DFT results

## Zn$_2$HgCdTe$_3$Se (Cm)
PBE0 results
V/N: 30.4 A^3/atom

## AlTlNAs (R3m)
DFT-PBEsol results
V/N: 18.5 A^3/atom

## Ca6AlPbO2 (Fm-3m)
DFT (LDA) results
V/N: 21.1 A^3/atom

## Cu$_5$Pt (P2/m)
N12 results
V/N: 12.2 A^3/atom

## wurtzite InP (P63mc)
DFT-r2SCAN results
V/N: 25.7 A^3/atom
experiment: InP (F-43m): volume 25.03 Å³/atom (diffraction)

## Cu$_2$CaSiAs (I4mm)
DFT-HSE06 results
V/N: 17.0 A^3/atom

## SnNa$_2$F$_6$ (P$\bar{3}$1m)
DFT-r2SCAN results
V/N: 13.5 A^3/atom

## AuNi$_2$CdN (P4/mmm)
AM05 results
V/N: 12.9 A^3/atom

## PbMg$_2$SiAs$_4$ (I$\bar{4}$)
BEEF-vdW results
V/N: 27.4 A^3/atom

## ordered Ba$_{0.5}$Ca$_{0.5}$F (C2/m)
DFT-r2SCAN results
V/N: 26.3 A^3/atom

## ordered In$_{0.25}$Ga$_{0.75}$As (Pmm2), under biaxial strain of -1% in the (010) plane
DFT-HSE06 results
V/N: 23.9 A^3/atom

## IrCaSi$_3$ (I4mm)
DFT-PBEsol results
V/N: 17.1 A^3/atom

## orthorhombic Ru2CuPtO8 (Immm), -1.5% equibiaxial strain in (100)
DFT-r2SCAN results
V/N: 10.2 A^3/atom

## SnTiZn$_2$O$_6$ (R3)
DFT-r2SCAN results
V/N: 10.7 A^3/atom

## 9R-ZnS
Stillinger-Weber (force field) results
V/N: 19.8 A^3/atom
experiment: ZnS (8-layer polytype, P63mc): volume 19.71 Å³/atom (diffraction)

## FeSi (Pm-3m), -1% biaxial strain in the (110) plane
DFT-r2SCAN results
V/N: 10.0 A^3/atom

## Al$_4$Pd$_3$Ir (P4/mmm)
DFT-r2SCAN results
V/N: 14.0 A^3/atom

## InSc$_2$CdN (P4/mmm)
DFT-HSE06 results
V/N: 18.3 A^3/atom

## ScAgSe2 (P2/m)
DFT-r2SCAN results
V/N: 23.8 A^3/atom

## PbBaSe$_2$ (P6$_3$/mmc)
HSE12+SOC results
V/N: 32.6 A^3/atom

## In$_2$AlZn$_3$Y$_3$La$_3$ (Imm2)
MACE-MPA-0 (machine-learned potential) results
V/N: 26.4 A^3/atom

## AlGa$_4$P$_2$Sb$_3$ (R3m)
DFT (LDA) results
V/N: 24.5 A^3/atom

## Ga$_2$ZnGeN$_4$ (Pmm2)
DFT-PBEsol results
V/N: 11.4 A^3/atom

## AlIn$_3$PAs$_3$ (Pmm2), under an applied pressure of 1 GPa
DFT-HSE06 results
V/N: 25.9 A^3/atom